Simulation summary

SevenNet-l3i5 (machine-learned potential) gives GeSb2Se2Te2 (R-3m) (remark: without LO-TO splitting) an ω_max(Γ) of 178 1/cm.
DFT-PBEsol predicts that CdCr2VO6 (R3) (remark: without LO-TO splitting) has an ω_max(Γ) of 591 1/cm.
DFT-r2SCAN gives Fe2PbSi (P4/mmm) (remark: doubtful; without LO-TO splitting) an ω_max(Γ) of 305 1/cm.
MACE-MPA-0 (machine-learned potential) predicts that As2Y3 (R-3m, #166) (remark: without LO-TO splitting) has an ω_max(Γ) of 187 1/cm.
SevenNet-l3i5 (machine-learned potential) predicts that Ce6IrO12 (R-3, #148) (remark: without LO-TO splitting) has an ω_max(Γ) of 465 1/cm.
MACE-MPA-0+D3(BJ) (machine-learned potential) gives ordered Mg0.5Hg0.5MnTe2 (R3m, #160) (remark: not the ground state; without LO-TO splitting) an ω_max(Γ) of 256 1/cm.
DFT-PBEsol gives MgZn5Se6 (P3m1) (on the lattice of MgZn5S6) (remark: without LO-TO splitting) an ω_max(Γ) of 403 1/cm.
PET-OMat-S (machine-learned potential) predicts that MoNi3 (Pm-3n, #223) (remark: without LO-TO splitting) has an ω_max(Γ) of 391 1/cm.
PET-OMat-S (machine-learned potential) gives Ge2Pt2Ru5Si2 (P3m1, #156) (remark: without LO-TO splitting) an ω_max(Γ) of 335 1/cm.
BEEF-vdW predicts that GaMn2Re (Fm-3m, #225) (remark: without LO-TO splitting) has an ω_max(Γ) of 303 1/cm.
PET-MAD-S 1.6 (machine-learned potential) gives AgAsBaSr (F-43m, #216) (remark: without LO-TO splitting) an ω_max(Γ) of 104 1/cm.
SevenNet-l3i5+D3(BJ) (machine-learned potential) predicts that I6MgNaSb (P312, #149) (remark: without LO-TO splitting) has an ω_max(Γ) of 200 1/cm.
MACE-MPA-0 (machine-learned potential) predicts that Al3Mo (P6_3/mmc, #194) (remark: without LO-TO splitting) has an ω_max(Γ) of 353 1/cm.
DFT-PBEsol gives Ni4S4Zr (I-42m, #121) (remark: without LO-TO splitting) an ω_max(Γ) of 471 1/cm.
rev-vdW-DF2 predicts that magnesium metagermanate (P2_1/m, #11) (remark: without LO-TO splitting) has an ω_max(Γ) of 834 1/cm. Experimentally, MgGeO3 (R-3) has a highest zone-centre phonon of 719 cm⁻¹ (powder, 293 K, Raman spectroscopy).
PET-OMat-S (machine-learned potential) gives MnRu3Ge4 (R3) (remark: without LO-TO splitting) an ω_max(Γ) of 287 1/cm.
DFT-PBEsol gives C2Nb3Sn2Ti (P3m1, #156) (remark: without LO-TO splitting) an ω_max(Γ) of 657 1/cm.
DFT-r2SCAN gives PbHg3Te4 (P-43m) (remark: without LO-TO splitting) an ω_max(Γ) of 118 1/cm.
DFT-PBEsol predicts that InScB2N4 (P3m1) (remark: without LO-TO splitting) has an ω_max(Γ) of 1169 1/cm.
DFT-PBEsol gives Ge4NiPt4Ru (Amm2, #38) (remark: without LO-TO splitting) an ω_max(Γ) of 265 1/cm.
PET-OMat-S (machine-learned potential) gives UAl2 (Fd-3m) (+2.4% uniaxial strain along [001], other dimensions held) (remark: without LO-TO splitting) an ω_max(Γ) of 409 1/cm.
rev-vdW-DF2 gives GaBiSe2Te (P3m1) (remark: without LO-TO splitting) an ω_max(Γ) of 193 1/cm.
DFT-PBEsol predicts that Co4FePd (P6/mmm, #191) (remark: without LO-TO splitting) has an ω_max(Γ) of 298 1/cm.
DFT-PBEsol predicts that O2Y3 (R-3m, #166) (remark: without LO-TO splitting) has an ω_max(Γ) of 351 1/cm.
PET-MAD-S 1.6 (machine-learned potential) predicts that Cl4HLi5 (I4/mmm, #139) (remark: without LO-TO splitting) has an ω_max(Γ) of 892 1/cm.
DFT-PBEsol predicts that BaCoP2Rh4 (Immm, #71) (remark: without LO-TO splitting) has an ω_max(Γ) of 432 1/cm.
MACE-MPA-0 (machine-learned potential) gives alpha-NbO2 (I41/a) (+0.5% biaxial strain in the (001) plane) (remark: without LO-TO splitting) an ω_max(Γ) of 616 1/cm.
SevenNet-l3i5 (machine-learned potential) gives CoSbTa5V (Pmm2, #25) (remark: without LO-TO splitting) an ω_max(Γ) of 244 1/cm.
PET-MAD-S 1.6 (machine-learned potential) gives CN3Nb2Zr2 (R-3m, #166) (remark: without LO-TO splitting) an ω_max(Γ) of 567 1/cm.
DFT-PBEsol predicts that In2Ni2Pd (P3m1, #156) (remark: without LO-TO splitting) has an ω_max(Γ) of 263 1/cm.
DFT-r2SCAN predicts that BiLuZr (P4/nmm, #129) (remark: without LO-TO splitting) has an ω_max(Γ) of 226 1/cm.
AM05 predicts that Ag2LiNbSe4 (P-42m, #111) (remark: without LO-TO splitting) has an ω_max(Γ) of 408 1/cm.